Calculated properties

crystal & space group & system & theory & remark & result & observed \\
\hline
CaMgZnAl & F-43m & at 6 GPa & PBEsol & - & density of states within about 0.2 eV of the Fermi energy 0.282 states/eV per atom; average v$_F$ 9.393 10⁵ m/s & - \\
Mg5CdPt4Au2 & I4/mmm & - & PBEsol & without LO-TO splitting & ω$_{max}$(Γ) 319 1/cm & - \\
orthorhombic PdAuCuZn & #47 & - & PBEsol & - & mean atomic volume 14 Å³/atom & - \\
rhombohedral ordered Sr$_{0.5}$Ba$_{0.5}$Br & #166 & - & r2SCAN & without LO-TO splitting & ω$_{max}$(Γ) 126 1/cm & - \\
δ-GaSe & P63mc & -2% uniaxial strain along [11-20] & PBEsol+D3 & - & mean atomic volume 24 Å³/atom & unstrained GaSe (P63mc): volume = 24.41 Å³/atom (diffraction) \\
orthorhombic SiTe & #36 & - & rev-vdW-DF2 & - & lowest zone-centre optic mode frequency (negative when imaginary) 59.00 1/cm & - \\
η-Mn3N2 & I4/mmm & -1.5% biaxial strain in the (001) plane & AM05 & - & calculated band gap 0.0 eV & - \\
In2Ga3Sb5 & R3m & - & HSE06 & doubtful & calculated band gap 0.2 eV & Ga0.6In0.4Sb (alloy, F-43m): band gap = 0.4 eV (polycrystal, 300 K, electrical and optical) \\
tetragonal ordered LaRuGe$_{0.5}$Si$_{0.5}$ & #99 & at a pressure of 4 GPa & HSE06 & - & calculated band gap 0.0 eV & - \\
orthorhombic InBiO$_4$ & #65 & biaxially strained by +0.75% in the (001) plane & r2SCAN & - & mean atomic volume 13 Å³/atom & - \\
tetragonal CsInS$_2$ & #140 & - & HSE06 & - & effective mass of electrons 0.31 m₀ & - \\
trigonal Sc$_3$Sb$_2$Te & #164 & - & HSE06 & - & calculated band gap 0.0 eV & - \\
cubic Be$_4$Te$_3$O & #215 & - & LDA & - & lowest zone-centre optic mode frequency (negative when imaginary) 98.25 1/cm & - \\
monoclinic HfIn$_5$Pt$_4$ & #12 & - & MACE-MPA-0 (machine-learned potential) & - & mean atomic volume 21 Å³/atom & - \\
orthorhombic ordered W$_{0.75}$Mo$_{0.25}$Ta$_2$ & #71 & at a pressure of 16 GPa & r2SCAN & - & density of states within about 0.4 eV of the Fermi energy 0.852 states/eV per atom & - \\
tetragonal BaAuP & #109 & - & HSE06 & doubtful: the gap is so narrow that the bands may be crossed or inverted & calculated band gap 0.0 eV & - \\